| Formula | Space group | Case | Functional | Remark | Result | experiment |
|---|---|---|---|---|---|---|
| MgSnTa2O8 | Amm2 | +1% biaxial strain in the (010) plane | AM05 | - | energy relative to the unstrained cell 1.229 meV/atom; mean in-plane stress, positive in tension 1.544 GPa | - |
| ordered Mg₀.₅Hg₀.₅Br₂ | P4̄m2, no. 115 | - | PBE+D3(BJ) | - | density 4.677 g/cm³; mean distance to the nearest neighbour 2.592 Å; mean distance from the Br site to its 2 nearest neighbours 2.592 Å | - |
| MgInAlO₄ | R3m, no. 160 | uniaxial strain ∥ [11̄00]: -1% | PBE+rVV10L | - | calculated smallest direct gap 2.647 eV | - |
| HfN | P6₃/mmc, no. 194 | P = 5 GPa, initial structure type NiAs | PBEsol | - | calculated band gap 0.00 eV | HfN (Fm-3m) at ambient pressure: band gap = 0 eV (a metal, no gap) |
| WZ InAs | - | -1% equibiaxial strain in (112̄0) | PBEsol | - | volume 27.9 Å³ per atom | unstrained InAs (F-43m): volume = 27.79 Å³/atom (diffraction) |
| ordered SrZr₀.₅Ti₀.₅O₃ | Amm2, no. 38 | relaxed from the Cm phase | PBE | - | volume 13.6 Å³ per atom | - |
| ordered Hf₁.₅Ti₁.₅N₂ | R32, no. 155 | at a pressure of 8 GPa | r2SCAN | - | density of states within about 0.2 eV of the Fermi level 0.379 states/eV per atom | - |
| ZnSnO₂ | P4/nmm, no. 129 | - | PBE+D3(BJ) | - | formation energy -1.19 eV per atom | - |
| ZnGeN₂ | R3m, no. 160 | -0.8% equibiaxial strain in (0001) | LDA | - | volume 11.1 Å³ per atom | unstrained ZnGeN2 (Pna21): volume = 11.40 Å³/atom (diffraction) |
| K₄Cu₃NiF₁₂ | Im3̄m, no. 229 | - | r2SCAN | - | largest spin moment on one atom 1.660 μB | - |
| Cu₂CoSnSe₄ | Fmm2, no. 42 | - | LDA | - | density of states within about 0.4 eV of the Fermi level 0.568 states/eV per atom; largest spin moment on one atom 1.608 μB | - |
| AsGa₂N₃ | Imm2, no. 44 | - | PBEsol | - | formation energy 0.04 eV per atom | - |
| wurtzite CdTe | - | - | LDA | - | volume 33.6 Å³ per atom | CdTe (F-43m): volume = 34.01 Å³/atom (diffraction) |
| TiNbSi₂ | Immm, no. 71 | -3.6% axial strain along [010] at fixed cross-section | PET-MAD-S 1.6 (machine-learned potential) | without LO-TO splitting | highest zone-center phonon frequency 383 cm⁻¹ | - |
| BaAl₂HfO₆ | I4̄2m, no. 121 | - | SevenNet-l3i5 (machine-learned potential) | without LO-TO splitting | highest zone-center phonon frequency 672 cm⁻¹ | - |
| ordered Mg₀.₇₅Zn₀.₂₅O | Pm3̄m, no. 221 | -4.5% axial strain along [111] at fixed cross-section | PBE | - | calculated smallest direct gap 3.324 eV | - |
| TiCrC2 | R-3m | - | PBEsol | - | volume 8.9 Å³ per atom | - |
| L12 PtNi3 | Pm-3m | at 2 GPa | PBE | - | lattice constant a 3.643 Å; density 12.74 g/cm³; mean distance to the nearest neighbour 2.576 Å; shortest distance from Ni to its first shell of neighbours 2.576 Å; longest distance from Ni to its first shell of neighbours 2.576 Å; change in volume -0.935 % | PtNi3 (Pm-3m) at ambient pressure: a = 3.646 Å (295 K) |
| Cs2SrCo2F8 | R-3m | - | PBE+U | - | formation energy -2.91 eV per atom | - |
| Ag₅Al₃ | C2, no. 5 | - | EAM (force field) | - | volume 16.7 Å³ per atom | - |
| κ-Al₂O₃ | - | +2.4% equibiaxial strain in (010) | PBE | - | volume 9.5 Å³ per atom | unstrained Al2O3 (Pna21): volume = 8.97 Å³/atom (diffraction) |
| HPbOCl | Pnma, no. 62 | +2.25% shear, axes [001] and [010] | HSE06@PBE | - | calculated smallest direct gap 4.477 eV | - |
| La₂PbTiO₆ | R3̄, no. 148 | - | LDA | doubtful | mean electron effective mass 3.74 electron masses | - |
| CdZnSe2 | P3m1 | +0.5% biaxial strain in the (0001) plane | PET-MAD-S 1.6 (machine-learned potential) | without LO-TO splitting | highest zone-center phonon frequency 207 cm⁻¹ | - |
| Ta₄NbCr₃C₄ | Pm, no. 6 | - | MACE-MPA-0 (machine-learned potential) | - | bulk modulus 228 GPa | - |
| Cu₂Al₂SbPCl₂ | C2, no. 5 | -0.8% equibiaxial strain in (100) | PBE | - | calculated band gap 1.13 eV | - |
| ordered W₀.₅Mo₀.₅Ge₀.₅Si₁.₅ | P4mm, no. 99 | +2% biaxial (001) strain at constant perpendicular cell length | MACE-MPA-0 (machine-learned potential) | - | energy relative to the unstrained cell 19.75 meV/atom; mean in-plane stress, positive in tension 10.66 GPa | - |
| KScF₄ | I4̄m2, no. 119 | - | HSE03 | - | calculated smallest direct gap 8.080 eV | - |
| TiSiO₄ | C2, no. 5 | +4.5% axial strain along [001] at fixed cross-section | PBEsol | - | calculated band gap 3.42 eV | - |
| GeTeO₄ | Cmmm, no. 65 | - | LDA | - | hole mass (harmonic mean over directions) 0.560 m_e | - |
| TaCuS2 | P63mc | -1.5% biaxial strain in the (0001) plane | PET-OMAD-S (machine-learned potential) | - | energy relative to the unstrained cell 4.287 meV/atom; mean in-plane stress, positive in tension -2.856 GPa | - |
| ordered AlAs₀.₅Sb₀.₅ | P4̄m2, no. 115 | +2% biaxial (001) strain at constant perpendicular cell length | PBE | without LO-TO splitting | highest zone-center phonon frequency 332 cm⁻¹ | - |